Task: estimate the PET-OMat-S+D3(BJ) (machine-learned potential) result for tetragonal BiNb2O10Ta (P-4).
Answer: atomic volume 14.2 Å3/atom

Q: What does DFT (PBE) give for orthorhombic GeO6Si2 (C222) (-1.6% isotropic strain within the (001) plane)?
A: The atomic volume is 14.7 Å3/atom.

Task: estimate the PET-MAD-S 1.6+D3(BJ) (machine-learned potential) result for YGaAl2N4 (Pmm2).
Answer: atomic volume 10.3 Å3/atom

Task: estimate the PW91 result for defect chalcopyrite mercury selenogallate (I-4).
Answer: atomic volume 26.6 Å3/atom

Task: estimate the SevenNet-0 (machine-learned potential) result for trigonal Au2In6Sn (P-3m1) (-2.4% isotropic strain within the (0001) plane).
Answer: atomic volume 26.7 Å3/atom

Q: What does PBE+D3(BJ) give for trigonal S3TeW2 (P3m1) (-1.2% [1-100] uniaxial strain)?
A: The atomic volume is 18.8 Å3/atom.

Task: estimate the DFT (PBEsol) result for hexagonal GePb (P6_3mc).
Answer: atomic volume 31.3 Å3/atom

Task: estimate the DFT (PBE) result for tetragonal PtSi4 (P4/nbm) (-4.5% [100] uniaxial strain).
Answer: atomic volume 15.2 Å3/atom

Task: estimate the DFT (r2SCAN) result for Sn2Ge5Si5 (P1).
Answer: atomic volume 23.4 Å3/atom

Task: estimate the PET-OMAD-S (machine-learned potential) result for TaNbAl10 (P312) (+0.75% biaxial strain in the (0001) plane).
Answer: atomic volume 16.1 Å3/atom

Measurements on unstrained Hg2La (P6/mmm) find a volume of 25.83 Å³/atom (diffraction).
Task: estimate the DFT (r2SCAN) result for hexagonal Hg2La (P6/mmm) (-2% isotropic strain within the (0001) plane).
Answer: atomic volume 26.3 Å3/atom

Task: estimate the SevenNet-l3i5 (machine-learned potential) result for rhombohedral GeSi (R-3m) (-2% isotropic strain within the (0001) plane).
Answer: atomic volume 21.3 Å3/atom

Task: estimate the PBE+U result for hexagonal NiO4Rb6 (P6_3mc).
Answer: atomic volume 22.5 Å3/atom

Q: What does GFN1-xTB (tight binding) give for rhombohedral GeSi2Sn2 (R3m) (+2% isotropic strain within the (0001) plane)?
A: The atomic volume is 27.3 Å3/atom.

Q: What does DFT (PBE) give for rhombohedral FeV6W6 (R-3m)?
A: The atomic volume is 14.5 Å3/atom.

Task: estimate the MACE-MPA-0 (machine-learned potential) result for tetragonal Ba2CrO8Si2 (P4bm).
Answer: atomic volume 15.0 Å3/atom

Task: estimate the LAK result for cubic perovskite potassium bismuthate.
Answer: atomic volume 15.2 Å3/atom

Experimentally, MgO (Fm-3m) has a volume of 9.34 Å³/atom (296 K, diffraction).
Q: What does r²SCAN+rVV10 give for MgO (Fm-3m)?
A: The atomic volume is 9.2 Å3/atom.

Measurements on CaSi2 (P-3m1) find a volume of 22.25 Å³/atom (diffraction).
Q: What does DFT (PBE) give for EuGe2-type CaSi2 (P-3m1)?
A: The atomic volume is 21.6 Å3/atom.

Q: What does PBE+D3(BJ) give for wurtzite magnesium selenide?
A: The atomic volume is 25.8 Å3/atom.

Q: What does DFT (PBEsol) give for Ti3C2Sn MAX phase (P63/mmc)?
A: The atomic volume is 13.0 Å3/atom.

Experiment gives unstrained LiAlO2 (P41212) a volume of 10.52 Å³/atom (diffraction).
Q: What does PET-OMAD-S (machine-learned potential) give for tetragonal LiAlO2 (lithium metaaluminate) (P4_12_12) (+0.5% isotropic strain within the (001) plane)?
A: The atomic volume is 10.5 Å3/atom.

Task: estimate the vdW-DF2 result for orthorhombic O4VW (Cmmm) (without spin polarization).
Answer: atomic volume 11.2 Å3/atom

Task: estimate the DFT (PBE) result for hexagonal Co12Lu2P7 (P-6).
Answer: atomic volume 11.8 Å3/atom

Task: estimate the MACE-MPA-0 (machine-learned potential) result for Mg2Zn2SeTe3 (Pm) (+2% biaxial strain in the (001) plane).
Answer: atomic volume 31.4 Å3/atom

Q: What does PET-MAD-S 1.6+D3(BJ) (machine-learned potential) give for orthorhombic Hf3O8Sn (Amm2) (+3.6% isotropic strain within the (001) plane)?
A: The atomic volume is 11.8 Å3/atom.

Task: estimate the PBEsol+U result for orthorhombic CSeSnZn (I2_12_12_1) (+0.75% [010] uniaxial strain).
Answer: atomic volume 18.8 Å3/atom

Task: estimate the DFT (PBE) result for hexagonal GeNa6O (P-6m2).
Answer: atomic volume 23.2 Å3/atom

Experimentally, SiC (R3m) at ambient pressure has a volume of 10.33 Å³/atom (diffraction).
Q: What does DFT (PBE) give for orthorhombic SiC (carborundum) (Pmma) (at 2 gigapascals)?
A: The atomic volume is 10.6 Å3/atom.

Q: What does DFT (PBE) give for KSrCl3 (P4/mbm)?
A: The atomic volume is 34.1 Å3/atom.

Q: What does optB86b-vdW give for trigonal Re2Se3Te (P-3m1)?
A: The atomic volume is 21.2 Å3/atom.

Q: What does SevenNet-l3i5 (machine-learned potential) give for rhombohedral Fe2O6PbTi (R3) (-0.5% isotropic strain within the (0001) plane)?
A: The atomic volume is 11.9 Å3/atom.